SiCO4(110) (C2221) (t_film = 13.5 Å) was studied in RPBE, where its electron affinity equals 4.93 eV. The (11-20) surface of In2Ga3PAs4 (R3m) (6.1 Å film) was studied in GGA-PBEsol, where its electron affinity equals 4.74 eV. Within r²SCAN, monoclinic KO3Cl(010) (t_film = 16.8 Å) is found to have an electron affinity of 1.25 eV. The (110) surface of 3C-SiC (F-43m) (4.6 Å film, hydrogen-capped) was studied in optB88-vdW, where its electron affinity equals 2.59 eV. Within WC, ordered Mg0.5Zn0.5S0.5Se0.5(11-20) (R3m) (t_film = 8.1 Å) is found to have an electron affinity of 3.64 eV. The (010) surface of AgAlO2 (Pna21) (3.4 Å film) was studied in HSE06@PBE, where its electron affinity equals 4.32 eV. The (110) surface of zinc-blende CdTe (F-43m) (11.4 Å film) was studied in r²SCAN, where its electron affinity equals 3.59 eV. Experiment gives CdTe (F-43m) an electron affinity of 4.28 eV. Within GGA-PBEsol, Cd2PI(11-20) (R3m) (t_film = 8.7 Å) is found to have an electron affinity of 3.95 eV. Within DFT-LDA, BeAgGaS3(100) (P-1) (t_film = 9.7 Å) is found to have an electron affinity of 5.37 eV. ordered GaSe0.5S0.5(100) (Pmn21) (t_film = 3.7 Å) was studied in DFT-LDA, where its electron affinity equals 4.75 eV. Within GGA-PBEsol, the (100) facet of BPS4 (boron thiophosphate) (I-4) (t_film = 5.3 Å) is found to have an electron affinity of 3.70 eV. Within GGA-PBE, a sheet of GeBr2 is found to have an electron affinity of 4.04 eV. Cd6Te5Se(10-10) (P31m) (t_film = 20.8 Å) was studied in GGA-PBEsol, where its electron affinity equals 4.41 eV. Within HSE, CuSi2N3(110) (Cmc21) (t_film = 4.7 Å) is found to have an electron affinity of 2.19 eV. Within PBE0, Sc2S2Se(100) (I-4m2) (t_film = 7.5 Å) is found to have an electron affinity of 4.51 eV. ordered PbS0.8Te0.2(110) (I4/m) (t_film = 6.7 Å) was studied in HSE06@PBE, where its electron affinity equals 3.18 eV. Within HSE06@PBE, a sheet of GeBiSbTe4 (remark: doubtful) is found to have an electron affinity of 4.05 eV. Within HSE06@PBE, the (10-10) surface of AgLiCl2 (R-3m) (4.3 Å film) is found to have an electron affinity of 3.37 eV. The (010) facet of Ta2O5 (ditantalum pentoxide) (Cmmm) (t_film = 19.7 Å) was studied in PBE0@PBE, where its electron affinity equals 3.77 eV. In the lab, Ta2O5 (phase not stated) shows an electron affinity of 3.3 eV. Within PBE+D3(BJ), H4NBr(110) (P-43m) (t_film = 5.6 Å) is found to have an electron affinity of 1.89 eV. The (11-20) facet of KBiS2 (potassium bismuth disulfide) (R-3m) (t_film = 12.3 Å) was studied in LAK, where its electron affinity equals 2.24 eV. Within GGA-PBEsol, wurtzite indium monoarsenide(10-10) (P63mc) (t_film = 14.9 Å) is found to have an electron affinity of 4.46 eV. As measured, InAs (cubic, F-43m) has an electron affinity of 4.9 eV. Within r²SCAN+D3(BJ), a (11-20) film of ordered Ga0.5Al0.5As (thickness ≈ 10 Å, indexed as {110} in the underlying cubic cell, Sb substituted for the outermost As) is found to have an electron affinity of 4.21 eV. The (110) surface of Cd2ZnTe3 (Cmc21) (4.4 Å film) was studied in RPBE, where its electron affinity equals 2.70 eV.